Calculated properties

## Pd6Ag5Ga intermetallic (Immm), (100) slab
r²SCAN results
surface formation energy: 1.2 J m-2

## Cr2Rh2N (chromium rhodium nitride) (R-3m)
r2SCAN+rVV10 results
maximum magnetic moment on an individual atom: 1.82 μ_B
net magnetization: 0.00 T
absolute spin polarisation at the Fermi level: 0.00 %
energy of the lowest non-ferromagnetic order relative to the ferromagnetic state: -147 meV per magnetic atom

## HoCu11Si (holmium copper silicide) (C2/m)
r²SCAN results
remark: 4f moments left out
magnetization M: 0.0 μ_B/atom

## Sr2La2O5 (strontium lanthanum oxide) (Cmce)
HSE results
magnetization M: 0.0 μ_B/atom

## TmNiIn4 intermetallic (Cmcm)
r²SCAN results
formation energy from the elements: -0.4 eV atom⁻¹

## ScNbC2 (scandium niobium carbide) (R-3m)
r2SCAN+rVV10 results
rigidity modulus: 178 GPa
Young's modulus of elasticity: 428 GPa

## InGa2AlO6 (indium gallium aluminum oxide) (Pna21)
HSE results
computed E_gap: 4.2 eV

## Li2BaSiS4 (I-42m), (110) surface
r²SCAN results
surface formation energy: 0.5 J m-2

## Ir2InB2 (iridium indium boride) (I4/mmm), (001) slab
r²SCAN results
work function φ: 3.7 eV

## Ca3Cr2Si3O12 (Ia-3d)
r2SCAN+U results
formation energy from the elements: -3.1 eV atom⁻¹
observed: formation enthalpy -6034.6 kJ/mol (uvarovite, 298 K)

## strontium indate (Pnma)
r²SCAN results
cell volume per atom: 13 Å³ per atom
observed: volume 13.10 Å³/atom (diffraction)

## BaSi6N8 (Imm2)
r²SCAN results
formation energy from the elements: -1.3 eV atom⁻¹

## (NO2)2(S3O10) (Cc), (201) slab
r2SCAN+rVV10 results
surface formation energy: 0.2 J m-2

## cubic perovskite RbPaO3
HSE results
computed E_gap: 5.0 eV

## LiCo2Ga (I4/mmm)
r²SCAN results
density ρ: 6.91 g/cc
formation energy with respect to competing phases: 146 meV/atom
E_coh per atom: 3.51 eV atom⁻¹
total DOS at the Fermi energy: 0.29 per eV per atom

## TaNbW intermetallic (Fmm2), Y in dilute solid solution
r²SCAN results
solution energy of Y: 2.23 eV
solution energy of Y referenced to its chemical potential at saturation: 2.23 eV
misfit volume of Y: 9.7 Å³